Computed values

Compound  Space group  experimental value  Theory  Remark  Result
monoclinic BiMnO<sub>3</sub>  C2/c  -  PBE+U  the highest polar mode's  frequency of the q = 0 transverse optical mode 555 cm-1
zircon-type GdVO<sub>4</sub>  -  bulk modulus 114.6 GPa (powder, ultrasonic measurements)  vdW-DF3-opt2  -  incompressibility 129 GPa
monoclinic KAsSe<sub>2</sub>  Cc  KAsSe2 (P1): volume 30.79 Å³/atom (diffraction)  DFT (PBE)  -  atomic volume 34 A^3/atom
FeGa3  P42/mnm  Debye temperature 382 K (single crystal, calorimetric, T^3 term of heat capacity below 3 K)  PBE0  -  Debye temperature θ<sub>D</sub> 450 K
H-phase Ti<sub>2</sub>CS  -  volume 12.49 Å³/atom (diffraction)  rev-vdW-DF2  -  atomic volume 12 A^3/atom
LiNiPO4  Pnma  volume 9.81 Å³/atom (diffraction)  optB86b-vdW  -  atomic volume 10 A^3/atom
orthorhombic Dy<sub>2</sub>S<sub>3</sub>  Pnma  volume 21.38 Å³/atom (diffraction)  DFT-LDA  -  atomic volume 20 A^3/atom
empressite (AgTe)  -  volume 25.74 Å³/atom (diffraction)  DFT (PBE)  -  atomic volume 27 A^3/atom